Simulation summary

When V$_2$Ni$_2$BaO$_8$ (No. 148) (pH: 8) is calculated with a Pourbaix diagram (r²SCAN, with tabulated energies of ions and oxides), the driving force to decompose in water at pH 8 and 0.9 V is 0.01 eV per atom, the share of its atoms other than O and H that dissolve or leave as gas at pH 8 and 0.9 V is 20 % and the volume of the solids with oxygen that it turns into at pH 8 and 0.9 V, over its own is 0.8.